monoclinic CaBa2B2SeS5 [No. 8] was studied in HSE06, where its average volume per atom equals 24.8 Å³ per atom. Within MACE-MPA-0 (machine-learned potential), PtAuAg2 [R3m] is found to have a GH of 36.11 GPa, a VRH Young's modulus of 99.05 GPa, an elastic tensor component C11 of 199.8 GPa, an elastic tensor component C12 of 105.7 GPa, an elastic tensor component C13 of 89.72 GPa and an elastic tensor component C33 of 187.7 GPa. B19 VPt [Pmma] (-0.8% uniaxial strain along [010]) was studied in PBEsol, where its average volume per atom equals 13.7 Å³ per atom. Measurements on unstrained VPt (P4/mmm) find a volume of 14.08 Å³/atom (diffraction). Within GAM, hexagonal rubidium zinc arsenide (RbZnAs) [No. 194] (remark: doubtful: the gap is so narrow that the bands may be crossed or inverted) is found to have a calculated bandgap energy of 0.06 eV. orthorhombic barium calcium magnesium telluride (BaCaMgTe3) [No. 63] was studied in optB88-vdW (remark: doubtful: it includes the strain energy of another functional's geometry), where its enthalpy of formation equals -1.52 eV per atom. rhombohedral ZnCd5SSe5 [No. 146] was studied in Stillinger-Weber (force field), where its GH equals 32.77 GPa, its VRH Young's modulus equals 82.47 GPa, its elastic tensor component C11 equals 101.7 GPa, its elastic tensor component C12 equals 36.03 GPa, its elastic tensor component C13 equals 32.17 GPa and its elastic tensor component C33 equals 107.6 GPa. Within HSE06, tetragonal CdK2SiS4 [No. 121] is found to have a calculated bandgap energy of 4.02 eV. MgSbSe2I [C2/m] was studied in r2SCAN, where its static k value equals 22.9. Within r2SCAN+SOC, Mn5Ge [P-3m1] is found to have a mean density of states in a window of roughly ±0.2 eV centred on EF of 0.659 states/eV per atom, a largest single-site spin moment (m_max) of 3.712 μB and a magnitude of the largest atomic orbital magnetic moment of 0.004 μB. cubic cesium silver lead fluoride (Cs2AgPbF6) [No. 225] was studied in AM05+U+SOC, where its calculated bandgap energy equals 0.00 eV. monoclinic Pb2Sn2S2TeSe [No. 6] (uniaxial [100] strain of +2.4%) was studied in GW (G₀W₀@PBEsol), where its calculated minimum direct band gap equals 1.331 eV. Within optB88-vdW, Zr2TaNbGe2 [Immm] (+3% biaxial strain in the (001) plane) is found to have an average volume per atom of 19.7 Å³ per atom. rhombohedral zinc hafnium sulfide (ZnHfS3) [No. 167] was studied in PBEsol, where its static k value equals 42.7. Within r2SCAN+rVV10, orthorhombic scandium indium aluminum nitride (Sc4InAlN6) [No. 38] is found to have a calculated bandgap energy of 1.03 eV. tetragonal intermetallic FeCo3Ga4 [No. 123] was studied in rVV10 (remark: doubtful), where its magnetic moment per atom equals 0.23 μ_B/atom. Within r2SCAN, monoclinic Ga3InAsSb3 [No. 6] is found to have a mean nearest-neighbour (NN) distance of gallium for a coordination number of 4 of 2.631 Å. Hf3TiRh2 [P4mm] was studied in HSE06, where its mean density of states in a window of roughly ±0.2 eV centred on EF equals 0.406 states/eV per atom, its GH equals 72.47 GPa, its VRH Young's modulus equals 188.9 GPa, its elastic tensor component C11 equals 264.4 GPa, its elastic tensor component C12 equals 104.0 GPa and its elastic tensor component C13 equals 123.6 GPa. Nb4S5Se3 [P3m1] was studied in rVV10, where its average volume per atom equals 21.2 Å³ per atom. Within PET-OMat-S (machine-learned potential), Sc3RuGa2Al3 [P-62m] is found to have a GH of 56.26 GPa, a VRH Young's modulus of 140.9 GPa, an elastic tensor component C11 of 159.8 GPa, an elastic tensor component C12 of 49.21 GPa, an elastic tensor component C13 of 75.23 GPa and an elastic tensor component C33 of 134.8 GPa. rhombohedral cadmium zinc selenide (Cd3ZnSe4) [No. 160] was studied in PBEsol, where its min. optical phonon freq. at Γ (imag. as negative) equals 28.21 cm^-1. orthorhombic intermetallic Rh3In4 [No. 65] was studied in PBEsol, where its bulk elastic modulus equals 143 GPa. monoclinic intermetallic CuSn [No. 11] was studied in AM05 (remark: doubtful: it includes the strain energy of another functional's geometry), where its enthalpy of formation equals 0.00 eV per atom. Within HSE06, orthorhombic Zn2CdS2Se [No. 21] (+1.5% biaxial strain parallel to (001)) is found to have a calculated bandgap energy of 1.74 eV. trigonal tin platinum selenide (SnPt2Se6) [No. 164] (pressurized to 8 GPa) was studied in rVV10, where its mean density of states in a window of roughly ±0.2 eV centred on EF equals 0.281 states/eV per atom. antiperovskite ZnNi3C (-0.8% biaxial strain parallel to (001)) was studied in PBEsol, where its mean density of states in a window of roughly ±0.2 eV centred on EF equals 0.934 states/eV per atom, its strain-induced change in total energy equals 1.841 meV per atom and its mean biaxial stress (tension positive) equals -3.702 GPa. Within MACE-MPA-0 (machine-learned potential), trigonal aluminum tantalum carbide (Al2TaC3) [No. 164] (+2% biaxial strain parallel to (10-10)) (remark: without LO-TO splitting) is found to have a highest-frequency Γ mode without LO–TO splitting of 588 cm^-1. Within N12, cubic rubidium yttrium ruthenium hydride (RbYRuH6) [No. 216] (using the KYRuH6 cell parameters) is found to have a static k value of 23.1. Within HSE06, tetragonal CdAg2SiS4 [No. 121] is found to have a calculated bandgap energy of 2.10 eV. In experiments on CdAg2SiS4 (Pmn21), the band gap is 2.56 eV (powder, diffuse reflectance). orthorhombic strontium calcium selenide (Sr3CaSe4) [No. 65] was studied in PET-OMat-S+D3(BJ) (machine-learned potential), where its GH equals 30.10 GPa, its VRH Young's modulus equals 73.82 GPa, its maximum phonon frequency at Γ (simulation cell) equals 200.4 cm^-1, its Poisson's ratio (Voigt–Reuss–Hill average) equals 0.226, its polycrystalline P-wave velocity equals 4.376 km s⁻¹ and its transverse sound velocity vt of the polycrystalline aggregate equals 2.603 km s⁻¹. Within PET-OMat-S (machine-learned potential), ω-Nb [P6/mmm] (remark: without LO-TO splitting) is found to have a highest-frequency Γ mode without LO–TO splitting of 187 cm^-1. Within r2SCAN, trigonal HgPbSeTe [No. 156] is found to have an enthalpy of formation of -0.27 eV per atom. tetragonal intermetallic MgPtPd2 [No. 123] was studied in optB88-vdW, where its average volume per atom equals 15.7 Å³ per atom.